Task: estimate the SevenNet-0+D3(BJ) (machine-learned potential) result for Sr2ScO3F (space group P4/nmm).
Answer: formation energy -3.4 eV per atom

Q: What does r2SCAN+rVV10 give for CoI3 (space group C2/m) (-0.8% uniaxial strain along [010])?
A: The E_strain is 0.445 meV per atom and the uniaxial stress σ (positive in tension) is -0.515 GPa.

Task: estimate the MACE-MPA-0 (machine-learned potential) result for La4SnSbTe2 (space group P2/m, monoclinic) (same cell size and shape as La4SnAsTe2).
Answer: bulk modulus B 57 GPa

Task: estimate the rev-vdW-DF2 result for WMo3S6Se2 (space group Imm2, orthorhombic).
Answer: formation energy -0.9 eV per atom

Task: estimate the PET-MAD-S 1.6 (machine-learned potential) result for ZnPb3S3Se (space group Pmmm).
Answer: lowest zone-center optical phonon frequency (negative if imaginary) -145.4 cm^-1

Task: estimate the MACE-MPA-0 (machine-learned potential) result for IrIn2 (space group Fddd, orthorhombic) (-0.75% [100] uniaxial strain).
Answer: mean atomic volume 20 Å³ per atom

Task: estimate the TM result for CrAu3 (space group Pm-3m, cubic) (+1% biaxial strain parallel to (001)).
Answer: electronic DOS in a window of about ±0.2 eV centered on the Fermi energy 0.453 states/eV per atom, Fermi velocity averaged over the Fermi surface 5.148 10⁵ m/s, spin polarization around the Fermi energy 2.93 % and maximum atom-resolved spin moment 3.790 μ_B

Task: estimate the MACE-MPA-0 (machine-learned potential) result for Sr4Ru2CoNiSi4 (space group Aem2, orthorhombic).
Answer: mean atomic volume 24 Å³ per atom

Q: What does r2SCAN+rVV10 give for C3H20Cl2N2O5Pt (space group P-1, triclinic) (under an applied pressure of 0.5 GPa)?
A: The mean atomic volume is 9 Å³ per atom.
Experiment gives C3H20Cl2N2O5Pt (P-1) at ambient pressure a volume of 9.32 Å³/atom (150 K, diffraction).

Task: estimate the HSE06 hybrid DFT result for TiVCSi (space group P-3m1, trigonal).
Answer: electronic DOS in a window of about ±0.2 eV centered on the Fermi energy 0.294 states/eV per atom, Voigt–Reuss–Hill shear modulus 140.5 GPa, modulus of elasticity (Hill average) 343.8 GPa, elastic constant C11 346.0 GPa, elastic constant C12 118.2 GPa and elastic constant C13 138.0 GPa

Task: estimate the r2SCAN meta-GGA result for CdCu8 (space group I4/mmm, tetragonal).
Answer: bulk modulus B 144 GPa

Task: estimate the MS-PBEl result for YHf4Mn5 (space group P4/mmm).
Answer: electronic DOS in a window of about ±0.2 eV centered on the Fermi energy 1.104 states/eV per atom, spin polarization around the Fermi energy -49.03 % and maximum atom-resolved spin moment 2.963 μ_B

Q: What does HSE06 hybrid DFT give for Cd4Sn2STe5 (space group P3m1, trigonal) (same cell size and shape as Pb4Sn2STe5)?
A: The calculated band gap is 0.0 eV.

Task: estimate the HSEsol result for Ta2Mo3 (space group I4/mmm).
Answer: electronic DOS in a window of about ±0.2 eV centered on the Fermi energy 0.466 states/eV per atom, Voigt–Reuss–Hill shear modulus 101.2 GPa, modulus of elasticity (Hill average) 269.4 GPa, elastic constant C11 479.9 GPa, elastic constant C12 150.0 GPa and elastic constant C13 166.5 GPa

Task: estimate the r2SCAN meta-GGA result for Ta2NbC3 (space group I4/mmm, tetragonal).
Answer: electronic DOS in a window of about ±0.4 eV centered on the Fermi energy 0.290 states/eV per atom and energy difference ΔE with respect to the Cmcm ordered configuration -1.873 meV per atom

Q: What does DFT (PBEsol) give for Ba2SrTi3O9 (space group Cm, monoclinic) (under +1.5% shear between [001] and [100])?
A: The calculated minimum direct band gap is 2.279 eV.

Task: estimate the PBEsol+SOC result for VCd3 (space group Pm-3m, cubic) (uniaxial [110] strain of -1.5%, laterally clamped) (remark: not the ground state; doubtful: the run may have ended in a false, metastable or unconverged electronic or spin state).
Answer: electronic DOS in a window of about ±0.2 eV centered on the Fermi energy 1.026 states/eV per atom, maximum atom-resolved spin moment 1.338 μ_B and magnitude of the largest atomic orbital magnetic moment 0.059 μ_B

Task: estimate the MACE-MPA-0 (machine-learned potential) result for Au5Ge (space group R32, rhombohedral).
Answer: elastic constant C44 7.77 GPa, Poisson's ratio (Voigt–Reuss–Hill average) 0.473, longitudinal sound velocity v_l (polycrystalline) 2.795 km/s, transverse elastic wave velocity in the polycrystal 0.635 km/s and Debye temperature from elastic wave velocities 82.12 K

Task: estimate the DFT (PBEsol) result for BaIn6Pb2 (space group P4/mmm, tetragonal).
Answer: mean atomic volume 29 Å³ per atom

Task: estimate the DFT (PBEsol) result for CrPt12Sn3 (space group P4/mmm, tetragonal) (same cell size and shape as CrNi12Sn3).
Answer: electronic DOS in a window of about ±0.4 eV centered on the Fermi energy 0.509 states/eV per atom, spin polarization around the Fermi energy 42.47 % and maximum atom-resolved spin moment 2.249 μ_B

Q: What does DFT (PBEsol) give for Na2PtO3 (space group C2/m, monoclinic)?
A: The bulk modulus B is 105 GPa.

Q: What does SevenNet-0 (machine-learned potential) give for Pb2MgS3 (space group Amm2, orthorhombic)?
A: The lowest zone-center optical phonon frequency (negative if imaginary) is 14.07 cm^-1.

Task: estimate the DFT (PBEsol) result for chalcopyrite CuAlS2 (space group I-42d) (+1% biaxial strain in the (001) plane).
Answer: mean atomic volume 18 Å³ per atom
As measured, unstrained CuAlS2 (I-42d) has a volume of 18.38 Å³/atom (diffraction).

Task: estimate the HSE06 hybrid DFT result for Fe6InGe (space group P4/mmm) (remark: doubtful: it relaxed to a cell whose proportions differ from the given one's by over 8%).
Answer: net magnetic moment μ 2.1 μB/atom

Task: estimate the DFT-LDA result for Zr2InGe (space group P4/mmm) (on the lattice of Ti2InGe).
Answer: electronic DOS in a window of about ±0.2 eV centered on the Fermi energy 0.348 states/eV per atom and Fermi velocity averaged over the Fermi surface 6.345 10⁵ m/s

Q: What does PET-MAD-S 1.6 (machine-learned potential) give for Mg2Pb3GeSn2Te8 (space group C2/m, monoclinic)?
A: The bulk modulus B is 42 GPa.

Q: What does SevenNet-0 (machine-learned potential) give for AgAu2Sn (space group Cmc21, orthorhombic) (remark: doubtful: it relaxed to a cell whose proportions differ from the given one's by over 8%)?
A: The mean atomic volume is 21 Å³ per atom.

Task: estimate the DFT-LDA result for AuSnSb (space group F-43m, cubic) (remark: doubtful).
Answer: electronic DOS in a window of about ±0.2 eV centered on the Fermi energy 0.337 states/eV per atom

Q: What does HSE06 hybrid DFT give for MgCd3SSe3 (space group P3m1, trigonal) (-1.5% biaxial strain parallel to (0001))?
A: The calculated minimum direct band gap is 1.966 eV, the E_strain is 3.518 meV per atom and the avg. in-plane stress (+ = tension) is -1.372 GPa.

Q: What does SevenNet-0 (machine-learned potential) give for Ir7In (space group Fm-3m)?
A: The bulk modulus B is 308 GPa.

Task: estimate the DFT (PBEsol) result for B5P2AsSb2 (space group P1) (P1 order with 44% unlike pairs).
Answer: energy difference ΔE with respect to the C2 ordered configuration 7.547 meV per atom

Q: What does PET-OMat-S (machine-learned potential) give for Hf3Co4Al (space group R-3m)?
A: The formation energy is -0.5 eV per atom.